Computed values

At the LDA level, graphite (carbon) in #194 (remark: doubtful: the pseudopotential, basis or grid may have caused an error) shows a volume of 8.5 Å³ per atom. As measured, C (P63/mmc) has a volume of 8.82 Å³/atom (diffraction).
According to MACE-MPA-0 (machine-learned potential), Ir1 Rh5 in #12 has a volume of 14.2 Å³ per atom.
At the PET-OMAD-S+D3(BJ) (machine-learned potential) level, InGa4Sb5 in R3m shows a volume of 28.6 Å³ per atom.
At the PBEsol level, As1 Ga1 In1 P1 in #31 shows a volume of 24.0 Å³ per atom.
At the PBE level, Co1 Ge1 Ni1 Si3 in #160 shows a volume of 13.6 Å³ per atom.
According to PBEsol, layered LiCoO2 in R-3m has a volume of 7.9 Å³ per atom. Experiment gives it a volume of 8.06 Å³/atom (diffraction).
According to PBE, Cd2 Mg1 Se1 Te2 in #156 has a volume of 33.1 Å³ per atom.
At the PET-MAD-S 1.6 (machine-learned potential) level, In3GaTe4 in I-42m shows a volume of 32.0 Å³ per atom.
According to PET-MAD-S 1.6+D3(BJ) (machine-learned potential), Ga2 S1 Se1 in #12 has a volume of 23.0 Å³ per atom.
According to PW91, beta-LiAsSe2 has a volume of 22.4 Å³ per atom. In the lab, it shows a volume of 21.74 Å³/atom (100 K, diffraction).
At the r2SCAN level, InGaS3 in R3c shows a volume of 20.2 Å³ per atom.
At the PET-OMAD-S (machine-learned potential) level, Li2ClF in P4/mmm shows a volume of 12.7 Å³ per atom.
At the rigid-ion Morse (force field) level, β-cristobalite silica in #122 (remark: doubtful) shows a volume of 17.0 Å³ per atom. Experimentally, SiO2 (P3221) has a volume of 12.57 Å³/atom (diffraction).
According to PBE, TaVN2 in Amm2 has a volume of 9.9 Å³ per atom.
According to SevenNet-l3i5 (machine-learned potential), Ag1 Br2 K1 in #164 has a volume of 30.7 Å³ per atom.
According to PBE, B2 Co1 Fe1 in #38 has a volume of 7.9 Å³ per atom.
At the PBE level, Al3 As4 Ga3 Sb2 in #8 shows a volume of 25.6 Å³ per atom.
At the optB88-vdW level, Se8 Sn3 Zr1 in #164 shows a volume of 27.2 Å³ per atom.
At the r2SCAN level, vacancy-ordered double perovskite Rb2PtCl6 in Fm-3m shows a volume of 27.5 Å³ per atom. Experimentally, it has a volume of 26.82 Å³/atom (diffraction).
According to PBE+D3, Al1 As1 Ga1 In2 P3 in #25 has a volume of 23.9 Å³ per atom.
According to MACE-MPA-0 (machine-learned potential), In2 N5 Sc2 Y1 in #44 has a volume of 12.8 Å³ per atom.
According to LDA+U, Mg1 N4 Sr4 Zn1 in #65 has a volume of 18.5 Å³ per atom.
At the PET-OMat-S (machine-learned potential) level, RuNiGe2 in P21 shows a volume of 13.8 Å³ per atom.
At the rev-vdW-DF2 level, S1 Se3 Zn4 in #215 shows a volume of 22.6 Å³ per atom.